formula & space group & system & functional & remark & result & measured \\
\hline
Ga$_{8}$S$_{3}$Se$_{5}$ & - & two-dimensional structure & PBEsol+D3(BJ) & - & ionization energy 5.93 eV & - \\
orthorhombic BaHf$_{2}$O$_{6}$Sr & Cmmm, #65 & - & GGA-PBE & - & cell volume per atom 14.5 Å^3/atom & - \\
NbS2 & R-3m & sheet, 1 layer & PBE+D3(BJ) & - & mean nearest-neighbor separation 2.471 angstrom; thickness excluding van der Waals radii 3.099 angstrom; length of lattice vector a 3.335 angstrom & - \\
(0 0 1) orthorhombic Al$_{2}$CuMg surface & Cmcm, #63 & film 14.1 angstroms in thickness & LDA & - & electronic density of states near the Fermi level (within about 0.2 eV) 0.379 states/eV per atom & - \\
(11$\bar{2}$0) rhombohedral N$_{2}$TiZr surface & R$\bar{3}$m, #166 & film 6.2 angstroms in thickness & GGA-PBEsol & - & electron work function 2.97 eV & - \\
trigonal GeSi & P3m1, #156 & neutral silicon monovacancy, 36-atom supercell & HSE06 & doubtful: the step to a band edge, which was taken from another method's bands, may not hold here & theoretical maximum bandgap in the neighbourhood of the Fermi energy 0.264 eV; theoretical highest occupied to lowest unoccupied eigenvalue gap 0.000 eV & Si0.5Ge0.5 (alloy, amorphous): optical gap = 1.45 eV (film, hydrogenated a-Si,Ge:H, about 50 at.% Ge, glow discharge, Tauc plot) \\
MgZn4S5 & R3m & (11-20) surface, 3.8 Å film & PBEsol+D3(BJ) & - & ionization energy 6.12 eV & - \\
(1 1 0) B2 AlCo surface & - & film 8.1 angstroms in thickness & LDA & - & electronic density of states near the Fermi level (within about 0.2 eV) 0.758 states/eV per atom & - \\
Hf2ZrSe6 & P-31m & sheet, 2 layers & SevenNet-l3i5+D3(BJ) (machine-learned potential) & - & cleavage energy 0.45 J/m^2 & - \\
triclinic GeSi$_{6}$ & P1, #1 & tin substitutional on germanium (site 1 of 2), site fraction 1/4 & HSE06 & - & theoretical maximum bandgap in the neighbourhood of the Fermi energy 1.107 eV; theoretical highest occupied to lowest unoccupied eigenvalue gap 1.107 eV & - \\
Zr2SnSiO8 & I-4m2 & (100) surface, 6.8 Å film & GGA-PBE & - & ionization energy 7.17 eV & - \\
(11$\bar{2}$0) hexagonal AlCNbTi surface & P6$_{3}$mc, #186 & film 6.2 angstroms in thickness & PET-MAD-S 1.6 (machine-learned potential) & - & specific surface energy 2.68 J/m^2 & - \\
Mo2Se3Te & P3m1 & - & HSE06@PBE & - & theoretical maximum bandgap in the neighbourhood of the Fermi energy 1.047 eV; theoretical highest occupied to lowest unoccupied eigenvalue gap 1.047 eV & Mo2Se3Te (alloy, P63/mmc): optical gap = 1.42 eV (1 layer, photoluminescence peak) \\
W & - & slab model of the (110) surface, with a thickness of about 11 Å & LDA & - & theoretical band-gap energy 0.00 eV & - \\
monoclinic F$_{3}$O$_{2}$Ta$_{2}$ & C2/c, #15 & neutral fluorine monovacancy (site 1 of 2), 28-atom cell, chemical potentials of the pure elements & GGA-PBE & - & E$_{form}$ 5.87 eV & - \\
monoclinic S$_{2}$Se$_{2}$SnZr & Pm, #6 & - & LDA & - & electronic density of states near the Fermi level (within about 0.2 eV) 0.197 states/eV per atom & - \\